In the lab, GeBr2 (P21/c) shows a volume of 30.49 Å³/atom (diffraction). optB86b-vdW gives GeBr2 in Pnnm an average volume per atom of 29.4 Å3/atom.
r2SCAN+rVV10 gives Mo2O6·H2O in R3 a total (electronic + ionic) dielectric constant of 12.5.
an independent-particle absorption spectrum (r2SCAN+rVV10, shifted to HSE06's gap) predicts that Ca2VN3 in C2/c has a birefringence Δn at 589 nm of 0.099, a refractive index at 589 nm of 2.72 and a calculated absorption onset offset E_onset − Eg of 0.08 eV.
r2SCAN meta-GGA predicts that CaSnS2 in I41/amd has an electronic contribution to the dielectric constant of 13.18.
r2SCAN meta-GGA gives NeCaF2 in Fm-3m an average volume per atom of 11.5 Å3/atom.
r2SCAN meta-GGA gives Na2MgGeO4 in C2221 a strongest Raman mode frequency of 790 cm⁻¹, a Raman efficiency of the most intense line above 50 cm⁻¹ of 37.3 10⁻⁹ per cm and steradian, a Raman efficiency summed over all non-longitudinal modes above 50 cm⁻¹ of 100.3 10⁻⁹ per cm and steradian, a Raman peak area ratio A_strongest/A_total for non-LO modes above 50 cm⁻¹ of 37 % and a highest Γ-point phonon frequency without LO–TO splitting of 796 cm⁻¹.
DFT (PBEsol) predicts that ScWC2 in P63/mmc has a spin polarization of the current (negative for minority spin) of 0.0 %.
r2SCAN+D4 gives GeSF2 in I-4m2 a mass density of 3.42 g/cm^3 and an energy above the lowest-energy combination of other phases of 65 meV per atom.
r2SCAN+rVV10 gives TlICl in P21/c a formation energy from the elements of -0.79 eV/atom.
r2SCAN meta-GGA gives PbInBr3 in Cmcm a hole effective mass in the heaviest direction of 5.28 mₑ, a splitting between the top two valence bands at the VBM of 0.50 eV, an average effective mass of the heavier carrier of 1.28 mₑ and an electron–hole mass asymmetry (larger mean mass divided by smaller) of 2.80.
r2SCAN+rVV10 predicts that KCo2Se2 in I4/mmm has a formation energy from the elements of -0.60 eV/atom.
r2SCAN meta-GGA gives LaHfNS2 in Pnma a mass density of 6.68 g/cm^3, an energy above the lowest-energy combination of other phases of 248 meV per atom and a cohesive energy of 6.21 eV/atom.
r2SCAN meta-GGA predicts that YNi3B2 in P6/mmm (ISPIN = 1) has a mass density of 7.19 g/cm^3, a cohesive energy of 5.53 eV/atom and a density of states at the Fermi level of 0.62 per eV per atom.
Experiment gives Li4P2S6 (trigonal P321) a band gap of 3.74 eV (powder, diffuse reflectance spectroscopy). HSE06+D3 predicts that Li4P2S6 in P-31m has a calculated minimum direct band gap of 3.67 eV, a mass density of 2.41 g/cm^3 and an energy above the lowest-energy combination of other phases of -72 meV per atom.
r2SCAN meta-GGA predicts that PdSnS in P213 has an electronic contribution to the dielectric constant of 27.52.
r2SCAN+rVV10 predicts that K3AcI6 in C2 has a calculated band gap of 4.34 eV.
Experimentally, CsH (Fm-3m) has a band gap of 4.4 eV (at zero pressure). DD-RSH-CAM with spin-orbit coupling gives CsH in Cmcm a calculated band gap of 4.75 eV.
r2SCAN+rVV10 predicts that TlGe2I5 in I4/mcm has a formation energy from the elements of -0.36 eV/atom.
r2SCAN+rVV10 gives Cs2LiRhCl6 in Fm-3m a total magnetic moment per atom of 0.00 μB per atom.
HSE06 hybrid DFT predicts that Li3MgCd2As3 in I-4m2 has a calculated band gap of 1.30 eV.
In the lab, TlCl (Pm-3m) shows a band gap of 3.2 eV (single crystal, luminescence excitation spectra). DD-RSH-CAM with spin-orbit coupling gives TlCl in Pm-3m a calculated band gap of 2.78 eV.
r2SCAN meta-GGA gives Ba2HgBr6 in R-3 a calculated band gap of 2.48 eV.
r2SCAN+rVV10 predicts that Cd2At2IO9(IO3) in P21 has a total (electronic + ionic) dielectric constant of 15.3.
phonons alone in r2SCAN, at 300 K gives Ti2H in Pn-3m an electron λ_mfp (300 K, r2SCAN) of 2.9 nm.